Simulation summary

formula  space group  system  theory  remark  highest-frequency Γ mode without LO–TO splitting [cm⁻¹]  expt.
rhombohedral InGa3Sb4  R3m, No. 160  -  PET-OMat-S (machine-learned potential)  without LO-TO splitting  206  -
ZrSiO4  C2/m  -  MACE-MPA-0 (machine-learned potential)  without LO-TO splitting  1004  ZrSiO4 (zircon, tetragonal, I41/amd): highest zone-centre phonon 1008 cm⁻¹ (Raman spectroscopy)
trigonal TaWMoP3  P3m1, No. 156  -  PET-OMat-S (machine-learned potential)  without LO-TO splitting  430  -
Li2BiNbO6  R-3  -  PBEsol  without LO-TO splitting  752  -
zinc-blende GaBi  -  -  PET-OMAD-S (machine-learned potential)  without LO-TO splitting  173  -
tetragonal Sc4AlN5  I4/mmm, No. 139  -  PET-MAD-S 1.6+D3(BJ) (machine-learned potential)  without LO-TO splitting  783  -
monoclinic TaNb2P3  P2/m, No. 10  -  PET-OMat-S (machine-learned potential)  without LO-TO splitting  419  -
cubic ReO3  Pm-3m, No. 221  biaxial ε∥ = +1.5%, (110) plane  PET-OMat-S (machine-learned potential)  without LO-TO splitting  679  -
hexagonal LaHg2  P6/mmm, No. 191  -  PBE  without LO-TO splitting  109  -
wurtzite HgTe  P63mc, No. 186  biaxial ε∥ = +1.2%, (11-20) plane  Stillinger-Weber (force field)  without LO-TO splitting  169  HgTe (zinc blende, F-43m): highest zone-centre phonon 116 cm⁻¹ (film, 1.5 K, resonant Raman scattering)
CaHgCl4  -  sheet  MACE-MPA-0 (machine-learned potential)  without LO-TO splitting  244  -
monoclinic SnZrSiO6  P2, No. 3  -  SevenNet-l3i5 (machine-learned potential)  without LO-TO splitting  1003  -
rhombohedral Mg2TiSiO6  R3, No. 146  -  SevenNet-0+D3(BJ) (machine-learned potential)  without LO-TO splitting  733  -
tetragonal TiCrC2  P4/mmm, No. 123  -  r2SCAN+rVV10  doubtful; without LO-TO splitting  727  -
elpasolite Cs2LiYCl6  -  uniaxial [110] strain of +2%, laterally clamped  r²SCAN  without LO-TO splitting  276  -
MoAl2  P4/mmm  +0.75% biaxial strain in the (001) plane  PET-OMat-S (machine-learned potential)  without LO-TO splitting  370  -
orthorhombic Sn4S2SeTe  Pmmm, No. 47  -  SevenNet-0 (machine-learned potential)  without LO-TO splitting  199  -
In2GaSb2As  Imm2  -  r²SCAN  without LO-TO splitting  223  -
rhombohedral Ru2RhNiAl4  R-3m, No. 166  -  PET-OMat-S (machine-learned potential)  without LO-TO splitting  345  -
cubic Ag2O  Pn-3m  -  MACE-MPA-0 (machine-learned potential)  without LO-TO splitting  479  highest zone-centre phonon 540 cm⁻¹ (powder, 300 K, far-infrared absorption)
Cd2SnGeO6  R3  -  SevenNet-l3i5+D3(BJ) (machine-learned potential)  without LO-TO splitting  695  -
rhombohedral Ag2TaAsO6  R-3, No. 148  -  PBE  without LO-TO splitting  808  -
orthorhombic SnGeO4  Cmmm, No. 65  -  SevenNet-l3i5 (machine-learned potential)  without LO-TO splitting  751  -
CuPt-ordered InGaSb2  R3m  -  LDA  without LO-TO splitting  211  -